C20H20S2 (P-1) by HSE06+D3(BJ) -> volume per atom 9.5 Å³ per atom [measured: volume 10.03 Å³/atom (300 K, diffraction)]